Simulation summary

With PET-MAD-S 1.6 (machine-learned potential), we obtain for ordered Cd$_{0.25}$Zn$_{0.75}$S$_{0.875}$Se$_{0.125}$ (Cm, #8) ((010) in-plane biaxial strain of +1.5%) an energy relative to the unstrained cell of 3.567 meV/atom and a mean in-plane stress, positive in tension of 1.774 GPa.
With DFT (PBE), we obtain for B1 ScN a density of states within about 0.2 eV of the Fermi level of 0.021 states/eV per atom, a shear modulus (Hill average) of 157.3 GPa, a Young's modulus (Hill average) of 373.7 GPa, an elastic constant C11 of 390.2 GPa, an elastic constant C12 of 104.0 GPa and an elastic constant C44 of 167.6 GPa.
With DFT (PBE), we obtain for Pb$_4$P (I4/mmm, #139) a bulk modulus of 35 GPa.
Calculations on HfZr$_4$CN$_4$ (R$\bar{3}$m, #166) (under uniaxial strain of +3% in the [0001] direction) with PET-OMAD-S (machine-learned potential) yield an energy relative to the unstrained cell of 9.301 meV/atom and a uniaxial stress, positive in tension of 8.233 GPa.
With DFT-LDA, we obtain for SnPbBr$_4$ (P2/m, #10) (+5.4% shear deformation between [010] and [001]) (remark: doubtful) a hole mass (harmonic mean over directions) of 0.901 m_e.
Calculations on BaHf$_3$O$_6$ (P4/mmm, #123) with DFT (PBEsol) yield a density of states within about 0.2 eV of the Fermi level of 0.503 states/eV per atom.
Calculations on WGeO4 (P2/c) with PET-OMat-S (machine-learned potential) yield a volume of 14.5 Å³ per atom.
Calculations on Mn (Fm-3m) with DFT (PBEsol) yield a bulk modulus of 311 GPa. As measured, Mn (I-43m) has a bulk modulus of 131 GPa (powder, X-ray diffraction in a diamond anvil cell to 42 GPa).
Calculations on ordered SrZr$_{0.5}$Ti$_{0.5}$O$_3$ (P4mm, #99) with RPBE (remark: doubtful: it includes the strain energy of another functional's geometry) yield a formation energy of -2.98 eV per atom.
Calculations on WC-type NbN (P$\bar{6}$m2, #187) with rSCAN yield a volume of 10.8 Å³ per atom. In experiments on it, the volume is 10.44 Å³/atom (diffraction).
With DFT (PBE), we obtain for ordered Si$_{0.5}$Sn$_{0.5}$ (P6$_3$mc, #186) (initially P63mc, polymorph 2) a calculated band gap of 0.36 eV.
With PBE+D3(BJ), we obtain for ScNbN$_2$I$_2$ (P$\bar{6}$m2, #187) a formation energy of -0.60 eV per atom.
Calculations on Sn2Pb3Si3 (P3m1) with SevenNet-l3i5 (machine-learned potential) yield a lowest optical phonon at the zone centre (negative if imaginary) of 19.34 cm⁻¹.
With revPBE, we obtain for MgZn$_2$O$_3$ (I$\bar{4}$m2, #119) ((001) in-plane biaxial strain of -2.4%) a calculated band gap of 1.39 eV. Experiment gives MgZn2O3 (alloy, P63mc) a band gap of 3.99 eV (film, optical transmission).
Calculations on antiperovskite Fe$_3$NiN (+1.5% [110] uniaxial strain, lateral dimensions fixed) with DFT (PBEsol) yield a mean distance to the nearest neighbour of 2.025 Å, a shortest distance from Ni to its first shell of neighbours of 2.638 Å and a longest distance from Ni to its first shell of neighbours of 2.677 Å.
With PET-MAD-S 1.6 (machine-learned potential), we obtain for ordered Sn$_{0.4}$Ge$_{0.6}$Te (Cm, #8) ((001) in-plane biaxial strain of +1.6%) a volume of 29.7 Å³ per atom.